{"formula": "lead hafnium oxide (PbHfO3)", "sg": "R3m", "xc": "HSE06 with spin-orbit coupling", "Rashba parameter at the valence band maximum (HSE06) [eV Å]": 0.39, "overall proportion of CBM spin polarization along one axis from HSE06 [%]": 36, "difference between the minimum direct gap and the fundamental gap (HSE06+SOC) [eV]": 0.00, "HSE06-calculated overall uniaxial share of spin polarisation at the valence band edge [%]": 50, "valley splitting at the valence band maximum (HSE06) [meV]": 0.000}
{"formula": "barium magnesium fluoride (BaMgF4)", "sg": "Cmc21", "observed": "optical gap = 9.5 eV (absorption onset from transmission and excitation spectra)", "xc": "HSE06", "theoretical energy gap [eV]": 9.44}
{"formula": "α-MnSe", "sg": "Fm-3m", "observed": "band gap = 2.5 eV (NaCl type)", "xc": "HSE06", "theoretical energy gap [eV]": 2.31}
{"formula": "magnesium palladium gold hydride (Mg3Pd2Au2H2)", "sg": "I4/mmm", "xc": "r2SCAN", "atomic volume [A^3/atom]": 13.4}